First-principles data

* Ta3MoN2 in No. 156: PET-MAD-S 1.6 (machine-learned potential) volume 13.1 Å^3/atom
* V5CuFe4 in P4/mmm: GGA-PBEsol calculated bandgap 0.00 eV
* Mo4C3 in No. 166: RPA@r²SCAN formation enthalpy 0.03 eV/atom
* CrRu3 in No. 59: MACE-MPA-0 (machine-learned potential) volume 13.5 Å^3/atom
* NaCd2InS4 in No. 25: DFT-LDA (remark: doubtful: it includes the strain energy of another functional's geometry) energy relative to the I-42m ordering 49.39 meV atom⁻¹
* FeCo9Pt2 in No. 156: PET-OMat-S (machine-learned potential) formation enthalpy 0.02 eV/atom
* Pt2Al in No. 51, +1.5% equibiaxial strain in (001): r²SCAN a-axis lattice constant 16.62 Å, b-axis lattice constant 3.983 Å, cell parameter along the c axis 5.399 Å, crystal density 15.51 g/cc, average nearest-neighbor distance ⟨dNN⟩ 2.609 Å, d_min(Al–first shell) 2.539 Å; vs experimental value: Pt2Al (Pmma): a = 16.297, b = 3.921, c = 5.439 Å (on the paper's own axes)
* La3TiO4Cl5 in Pnma, -2% biaxial strain in the (100) plane: HSE calculated bandgap 5.18 eV
* NbW5Mo2 in No. 139: r²SCAN+rVV10 density of states within about 0.4 eV of the Fermi energy 0.416 states/eV per atom
* CaPd4O8 in No. 166: DFT-LDA volume 13.4 Å^3/atom
* In7P5Sb2 in R3m: r²SCAN a-axis lattice constant 4.303 Å, cell parameter along the c axis 74.11 Å, crystal density 5.040 g/cc, average nearest-neighbor distance ⟨dNN⟩ 2.591 Å
* C18H12AgS12 in No. 2: HSE06+D3(BJ) lowest Γ-point phonon frequency excluding acoustic modes (imaginary reported as negative) 46.31 cm-1
* Be2Zn5S7 in No. 160, +3% equibiaxial strain in (0001): GGA-PBEsol effective mass of electrons 0.22 m_e
* C10H12N2O8S2 in P-1, at 0.5 GPa: HSE06+D3(BJ) volume 10.0 Å^3/atom; vs experimental value: C10H12N2O8S2 (P-1) at ambient pressure: volume = 10.53 Å³/atom (diffraction)
* RuCo2IrRh2Al6 in No. 42: MACE-MPA-0 (machine-learned potential) volume 13.0 Å^3/atom
* Li3In2 in No. 166, -1% equibiaxial strain in (0001): r²SCAN out-of-plane strain ε⊥ for the (0001) orientation 0.156 %
* calcium fluoride in No. 225, +1% [111] uniaxial strain, lateral dimensions fixed: r²SCAN direction-averaged hole mass mh (harmonic mean) 2.009 m_e, elastic strain energy 0.559 meV atom⁻¹, uniaxial stress (+ tensile, − compressive) 1.319 GPa
* V6GaPt in No. 200: MACE-MPA-0 (machine-learned potential) modulus of rigidity (Hill average) 68.14 GPa, E_VRH 178.0 GPa, elastic tensor component C11 246.9 GPa, elastic tensor component C12 106.5 GPa, elastic tensor component C44 66.82 GPa, Poisson's ratio νH in the Hill approximation 0.306
* LiCdAlTe3 in No. 8: GGA-PBEsol lowest Γ-point phonon frequency excluding acoustic modes (imaginary reported as negative) 36.33 cm-1, ε∞ (isotropic average) 7.082, mean long-wavelength refractive index 2.661
* ordered MgFe5As1.5P0.5 in No. 5: GGA-PBEsol volume 12.6 Å^3/atom
* Cr3Se4 in No. 2: TM calculated bandgap 0.00 eV
* BaAgAuSiTe3Se in No. 1: r²SCAN volume 31.6 Å^3/atom
* ordered Rh5Sn0.5Ge2.5 in No. 6, -3% equibiaxial strain in (001): PET-OMat-S (machine-learned potential) volume 14.6 Å^3/atom
* ZrMnNi4Te6 in Pm: r²SCAN+rVV10 (remark: doubtful) density of states within about 0.4 eV of the Fermi energy 0.692 states/eV per atom, spin polarisation in the vicinity of the Fermi level 27.83 %, maximum local spin moment 3.876 Bohr magnetons
* Xe in P63/mmc, -2.4% biaxial strain in the (0001) plane: HSE06+D3 calculated minimum direct band gap 7.360 eV, elastic strain energy 1.263 meV atom⁻¹, average in-plane stress (tensile positive) -0.109 GPa; vs experimental value: unstrained Xe (solid, Fm-3m): band gap = 9.3 eV (55 K)
* Ta4WMo3 in C2/m: GGA-PBEsol formation enthalpy -0.17 eV/atom
* Cd2SnMg2Se5 in No. 107: MACE-MPA-0 (machine-learned potential) modulus of rigidity (Hill average) 25.99 GPa, E_VRH 67.41 GPa, elastic tensor component C11 94.63 GPa, elastic tensor component C12 42.77 GPa, elastic tensor component C13 33.27 GPa, elastic tensor component C33 91.11 GPa
* NaMg2InSe4 in No. 121: r²SCAN volume 28.2 Å^3/atom
* ordered Be2Hf0.25Ti0.75 in No. 69: r²SCAN crystal density 4.620 g/cc, average nearest-neighbor distance ⟨dNN⟩ 2.277 Å, a-axis lattice constant 5.905 Å, b-axis lattice constant 7.459 Å, cell parameter along the c axis 12.87 Å, average nearest-neighbor distance at the 12-coordinate Ti site 2.596 Å
* Mg2Pt2Si3 in C2/m: GGA-PBEsol density of states within about 0.2 eV of the Fermi energy 0.295 states/eV per atom
* Si7C5Ge2 in No. 160: DFT-LDA volume 12.8 Å^3/atom
* VMoNi8 in P4/m, -1.6% uniaxial strain along [100]: r²SCAN volume 11.0 Å^3/atom